DFT results

compound & space group & system & method & theoretical band gap [eV] & expt. \\
\hline
Pb3GeO & Imma & - & HSEsol+SOC & 0.00 & - \\
Ga2O3 & R3m & - & evGW0@PBEsol & 3.71 & Ga2O3 (C2/m): band gap = 4.9 eV (bulk) \\
BaHgSe2 & Amm2 & +2% uniaxial strain along [100], other dimensions held & LDA & 1.12 & unstrained BaHgSe2 (Pmc21): band gap = 1.56 eV (optical diffuse reflectance spectroscopy) \\
sodium magnesium copper fluoride NaMgCuF6 & P312 & - & HISS & 5.15 & - \\
Lu2BiSbO6 & R3 & +1% biaxial strain in (0001), no Poisson relaxation & SCAN0 & 5.03 & - \\
ZrSSe & Pmn21 & - & r2SCAN+rVV10 & 0.98 & ZrSSe (alloy, P-3m1): band gap = 1.32 eV (optical absorption) \\
TaTiC & Cm & - & PBEsol+DMFT & 0.00 & - \\
Al4NP2As & P-4m2 & - & r²SCAN & 1.32 & - \\
TeSe2 & C2 & -1% uniaxial strain along [010] & HSE06+D3 & 1.57 & - \\
ordered Rb0.5Li0.5Br & R-3m & - & HSE & 5.29 & - \\
intermetallic TaMoZn4 & F-43m & cell parameters taken from ZrMoZn4 & HSE & 0.00 & - \\
molybdenum gallium carbide Mo2GaC & R3m & - & HSE & 0.00 & Mo2GaC (P63/mmc): band gap = 0 eV (a metal, no gap) \\